| formula | symmetry | system | functional | remark | result | experimental value |
|---|---|---|---|---|---|---|
| zinc blende CdSe | F-43m | - | PET-OMat-S (machine-learned potential) | - | mean lattice thermal conductivity at 300 K 10.35 W/(m K); mean lattice thermal conductivity at 300 K with a single isotope of each element 10.66 W/(m K) | CdSe (wurtzite, P63mc): thermal conductivity = 0.09 W/(cm K) (300 K) |
| ordered Al0.5Ga0.5N | P4/mmm | superlattice with 3/3 periodicity | PET-OMAD-S+D3(BJ) (machine-learned potential) | - | mean lattice thermal conductivity at 300 K 17.88 W/(m K); lattice thermal conductivity across the c axis at 300 K 19.31 W/(m K); lattice thermal conductivity along the c axis at 300 K 15.01 W/(m K); mean lattice thermal conductivity at 300 K with a single isotope of each element 17.98 W/(m K) | - |
| CdAs2 | I4122 | - | PET-OMAD-S (machine-learned potential) | - | mean lattice thermal conductivity at 300 K 2.357 W/(m K); lattice thermal conductivity across the c axis at 300 K 1.723 W/(m K); lattice thermal conductivity along the c axis at 300 K 3.624 W/(m K); mean lattice thermal conductivity at 300 K with a single isotope of each element 2.368 W/(m K) | - |
| RbAlSi | P63/mmc | - | r2SCAN | doubtful: two programs disagree under PBEsol | mean lattice thermal conductivity at 300 K 8.927 W/(m K); lattice thermal conductivity across the c axis at 300 K 12.30 W/(m K); lattice thermal conductivity along the c axis at 300 K 2.171 W/(m K); mean lattice thermal conductivity at 300 K with a single isotope of each element 9.016 W/(m K) | - |
| ordered Si0.5Sn0.5 | R3m | - | PET-OMAD-S (machine-learned potential) | - | mean lattice thermal conductivity at 300 K 32.46 W/(m K); lattice thermal conductivity across the c axis at 300 K 34.49 W/(m K); lattice thermal conductivity along the c axis at 300 K 28.41 W/(m K); mean lattice thermal conductivity at 300 K with a single isotope of each element 38.12 W/(m K) | - |
| TeBiI | P3m1 | - | PET-MAD-S 1.6+D3(BJ) (machine-learned potential) | - | mean lattice thermal conductivity at 300 K 2.241 W/(m K); lattice thermal conductivity across the c axis at 300 K 3.011 W/(m K); lattice thermal conductivity along the c axis at 300 K 0.699 W/(m K); mean lattice thermal conductivity at 300 K with a single isotope of each element 2.258 W/(m K) | thermal conductivity = 1 W/(m K) (polycrystal, 300 K, less the electrons' part, laser flash with Dulong-Petit heat capacity), thermal conductivity = 0.86 W/(m K) (in the basal plane, 295 K, less the electrons' part) |
| B3As2Sb | P3m1 | - | PET-OMat-S (machine-learned potential) | - | mean lattice thermal conductivity at 300 K 281.2 W/(m K); lattice thermal conductivity across the c axis at 300 K 337.7 W/(m K); lattice thermal conductivity along the c axis at 300 K 168.0 W/(m K); mean lattice thermal conductivity at 300 K with a single isotope of each element 330.0 W/(m K) | - |
| Cd2Zn5O7 | R3m | - | PBEsol | doubtful: two programs disagree under PBEsol | mean lattice thermal conductivity at 300 K 10.42 W/(m K); lattice thermal conductivity across the c axis at 300 K 12.73 W/(m K); lattice thermal conductivity along the c axis at 300 K 5.789 W/(m K); mean lattice thermal conductivity at 300 K with a single isotope of each element 10.95 W/(m K) | - |
| antifluorite Rb2O | - | - | PET-MAD-S 1.6+D3(BJ) (machine-learned potential) | - | mean lattice thermal conductivity at 300 K 2.943 W/(m K); mean lattice thermal conductivity at 300 K with a single isotope of each element 2.949 W/(m K) | - |
| Ga2AlAs3 | P3m1 | under 1 GPa | PET-MAD-S 1.6+D3(BJ) (machine-learned potential) | - | mean lattice thermal conductivity at 300 K 36.70 W/(m K); lattice thermal conductivity across the c axis at 300 K 39.13 W/(m K); lattice thermal conductivity along the c axis at 300 K 31.84 W/(m K); mean lattice thermal conductivity at 300 K with a single isotope of each element 37.26 W/(m K) | - |
| MgZn2O3 | Imm2 | - | PET-OMAD-S (machine-learned potential) | - | mean lattice thermal conductivity at 300 K 30.74 W/(m K); mean lattice thermal conductivity at 300 K with a single isotope of each element 33.10 W/(m K) | - |
| LiO | P-62m | +2% uniaxial strain along [1-100] | r2SCAN | - | mean lattice thermal conductivity at 300 K 7.453 W/(m K); lattice thermal conductivity across the c axis at 300 K 6.413 W/(m K); lattice thermal conductivity along the c axis at 300 K 9.532 W/(m K); mean lattice thermal conductivity at 300 K with a single isotope of each element 7.486 W/(m K) | - |